Crystal	Space group	System	Method	Remark	Result	expt.
SrLu2Se4	Fd-3m	-	WC	doubtful: it includes the strain energy of another functional's geometry	E_form -1.9 eV per atom	-
In4SnO8	C2/m	-	DFT-LDA	doubtful: it relaxed to a cell whose proportions differ from the given one's by over 8%	volume per atom 13 Å³/atom	-
barium metaniobate	C2/m	under uniaxial strain of -0.8% in the [001] direction	optB88-vdW	-	energy relative to the unstrained structure 0.435 meV per atom; σ_uniaxial (tensile > 0) -1.111 GPa	-
RbTlS2	P-6m2	-	TPSSh	-	calculated energy gap 2.1 eV	-
HfNbTi2N2	Pm	-	GGA-PBEsol	-	vL (polycrystal) 6.664 km s⁻¹; polycrystalline shear wave velocity 3.711 km s⁻¹; Debye temperature from elastic constants 522.2 K	-
Hf2ZrN	Cmmm	under uniaxial strain of +1.2% in the [010] direction	r2SCAN+rVV10	-	volume per atom 18 Å³/atom	-
ZrTiCl4F2	I4/mmm	-	GGA-PBEsol	doubtful: the cell and its end members may not have kept one structure	formation energy referenced to the Fm-3m phases of ZrTiF6 and ZrTiCl6 -6.237 meV per atom	-
TaAl	Cmmm	-	RPA@r2SCAN	-	E_form -0.2 eV per atom	TaAl (phase not stated): formation enthalpy -19.2 kcal/mol (298 K)
Ag2CuIn	Pmmm	-	GGA-PBEsol	-	volume per atom 16 Å³/atom	-
Ta3W2	I4/mmm	-	HSE	-	calculated energy gap 0.0 eV	-
Pd2InCu3	P4/mmm	-	HISS	-	calculated energy gap 0.0 eV	-
Hg5Se4Te	R3m	cell parameters taken from Cd5Se4Te	HISS	-	calculated energy gap 0.0 eV	-
tin monophosphide	R3m	-	rev-vdW-DF2	-	density of electronic states g(E) within roughly 0.2 eV on either side of the Fermi level 0.088 states/eV per atom	-
Sn7C3	Imm2	-	DFT-LDA	-	volume per atom 21 Å³/atom	-
CdZn3O4	Amm2	-	HISS	-	calculated Eg^dir 2.764 eV	CdZn3O4 (alloy, P63mc): band gap 2.46 eV (film, near-band-edge luminescence)
CuAgAl10	C2/m	-	MACE-MPA-0 (machine-learned potential)	-	polycrystalline shear wave velocity 2.700 km s⁻¹; Debye temperature from elastic constants 358.2 K	-
Nb2MoAl9	Fmmm	-	GGA-PBEsol	-	bulk elastic modulus 138 GPa	-
In3PAs2	I-4m2	-	GGA-PBEsol	-	bulk elastic modulus 59 GPa	-
SrCa3Ag6Ga2	R3m	-	r2SCAN+SOC	-	density of electronic states g(E) within roughly 0.4 eV on either side of the Fermi level 0.461 states/eV per atom	-
Cs2YScS4	P-3m1	-	evGW@r2SCAN	-	calculated energy gap 4.1 eV	-
Cu2ZnZrSe4	I-42m	+4.5% [001]/[100] shear strain	r²SCAN	-	frequency of the lowest Γ-point optical mode (negative values denote imaginary frequencies) 50.84 cm⁻¹	-
HgCd5S4Te2	R3	-	r²SCAN	-	frequency of the lowest Γ-point optical mode (negative values denote imaginary frequencies) 30.07 cm⁻¹	-
Pd2CuGa	P4/mmm	-	PET-OMat-S (machine-learned potential)	-	G_Hill 55.72 GPa; VRH Young's modulus 148.5 GPa; second-order elastic constant C11 212.3 GPa; second-order elastic constant C12 109.9 GPa; second-order elastic constant C13 127.3 GPa; second-order elastic constant C33 180.3 GPa	-
Ti2MoNi	P4/mmm	-	rVV10	-	calculated energy gap 0.0 eV	-
MgGeSe2	P63mc	-	DFT-LDA	-	hole effective mass (harmonic mean over directions) 0.715 mₑ	-
Ti3MoGe2	P-3m1	-	PET-OMat-S (machine-learned potential)	-	second-order elastic constant C44 36.77 GPa; Poisson's ratio νH in the Hill approximation 0.345; vL (polycrystal) 5.721 km s⁻¹; polycrystalline shear wave velocity 2.786 km s⁻¹; Debye temperature from elastic constants 373.6 K	-
HfNbC	Fmmm	-	rev-vdW-DF2	-	density of electronic states g(E) within roughly 0.2 eV on either side of the Fermi level 0.470 states/eV per atom	-
trimanganese silicide	Pm-3m	cell parameters taken from Mn3Ge	r²SCAN	-	⟨dNN⟩ 2.675 Å; Si-site bond length averaged over the 12 nearest neighbours 2.675 Å	-
SrAu2MgGe	Imm2	-	GGA-PBEsol	without LO-TO splitting	highest-frequency Γ mode without LO–TO splitting 247 cm⁻¹	-
SrTiSi2O7	Cmcm	-	r2SCAN+D3(BJ)-ATM	-	volume per atom 12 Å³/atom	-
Cd5ZnO6	P-4m2	-	PBEsol0	-	calculated energy gap 2.3 eV	Cd5ZnO6 (alloy, Fm-3m): optical gap 2.88 eV (film, optical absorption)
Cs2Ca2AsP	P4mm	-	GGA-PBEsol	-	electron effective mass 0.51 mₑ	-